BaZnF4 (barium zinc fluoride) (space group R-3m) by DFT (PBEsol) -> average volume per atom 14.8 A^3/atom [experimental value: BaZnF4 (Cmc21): volume 14.72 Å³/atom (113 K, diffraction)]
Mg4GeSiO8 (space group P3m1) by DFT (PBEsol) -> static dielectric constant κ 8.1
Sb2O5 (antimony pentoxide) (space group P2_1/c), ε_biax = +1.6% in the (100) plane by DFT (PBEsol) (remark: doubtful: this method may have relaxed the cell to another structure than the given one) -> hole conductivity effective mass (directional harmonic mean) 0.839 m₀
ZnSnSeTe (space group P-6m2) by MACE-MPA-0 (machine-learned potential) (remark: doubtful: it includes the strain energy of another functional's geometry) -> formation energy per atom -0.25 eV/atom
GaAlN2 (space group P3m1), ε_biax = -1% in the (0001) plane by DFT (PBEsol) -> electron effective mass m* 0.24 m₀
Ga4O3 (space group P2_1/m) by DFT-LDA -> formation energy per atom -1.24 eV/atom
MoSeS (space group P-6m2) by PET-MAD-S 1.6+D3(BJ) (machine-learned potential) -> average volume per atom 19.2 A^3/atom
Zr3Si3N8 (space group R-3m), uniaxially strained by +0.5% along [11-20] by DFT (PBEsol) -> electron effective mass m* 0.50 m₀
Au3Ag3Bi2 (space group Pmm2) by DFT (PBE) (remark: doubtful: it includes the strain energy of another functional's geometry) -> formation energy per atom 0.14 eV/atom
WO3 (space group P1), -2.25% biaxial strain in the (001) plane by BLYP (remark: doubtful) -> hole conductivity effective mass (directional harmonic mean) 2.891 m₀
Si5GeN8 (space group Pm), uniaxially strained by +2.4% along [010], zero transverse strain by mBJ -> calculated direct band gap 5.305 eV
CaTiO3 (calcium titanate) (space group Pm-3m), lattice parameters set to PbTiO3 values by revPBE -> electron effective mass m* 0.62 m₀
NbWMo2Ge8 (space group Pmmm), +1% uniaxial strain along [100] by r2SCAN meta-GGA -> electronic density of states near the Fermi level (within about 0.4 eV) 0.258 states/eV per atom
baddeleyite-type titanium dioxide (space group P2_1/c), ε_biax = +2% in the (100) plane by HSE06 hybrid DFT -> calculated direct band gap 3.799 eV [experimental value: unstrained TiO2 (anatase, I41/amd): smallest direct gap 3.98 eV (experiment quoted from earlier work)]
Ti2MoPtSi4 (space group Pm), at 4 GPa by DFT (PBEsol) -> average volume per atom 14.3 A^3/atom
Ga3P2As (space group Imm2) by r2SCAN+D3(BJ) (remark: doubtful) -> electron effective mass m* 0.31 m₀
ZrTi3O8 (space group P-4m2), at a pressure of 16 GPa by DFT-LDA -> electron effective mass m* 0.52 m₀
CdZnO2 (space group P3m1), ε_biax = +1.5% in the (0001) plane by DFT (PBE) (remark: doubtful: the gap is so narrow that the bands may be crossed or inverted) -> calculated direct band gap 0.056 eV
Mg2CdZnO4 (space group P4/mmm), uniaxially strained by -2% along [110] by PET-OMat-S (machine-learned potential) -> average volume per atom 11.0 A^3/atom
SrTl (space group Pm-3m) by SevenNet-l3i5 (machine-learned potential) (remark: without LO-TO splitting) -> highest optical phonon frequency at Γ 70 1/cm
NiAs-type IrSn, uniaxially strained by +4.5% along [1-100], zero transverse strain by DFT (PBE) -> electronic density of states near the Fermi level (within about 0.2 eV) 0.492 states/eV per atom, Fermi-surface average of v_F 6.336 10⁵ m/s, uniaxial stress (tension positive) 8.069 GPa
nitratine (sodium nitrate) (space group R-3c), ε_biax = -0.75% in the (0001) plane by PBE+D3(BJ) -> E_strained − E_unstrained 0.292 meV atom⁻¹, mean in-plane stress (negative in compression) -0.506 GPa
Y2PTe2S (space group P-3m1), at 4 GPa by r2SCAN meta-GGA -> average volume per atom 23.4 A^3/atom
LaIn2N3 (space group P-3m1), lattice parameters set to LaSc2N3 values by PET-OMat-S (machine-learned potential) -> G_VRH 78.49 GPa, E_Hill 206.2 GPa, elastic constant C11 294.5 GPa, elastic constant C12 134.8 GPa, elastic constant C13 116.6 GPa, elastic constant C33 331.3 GPa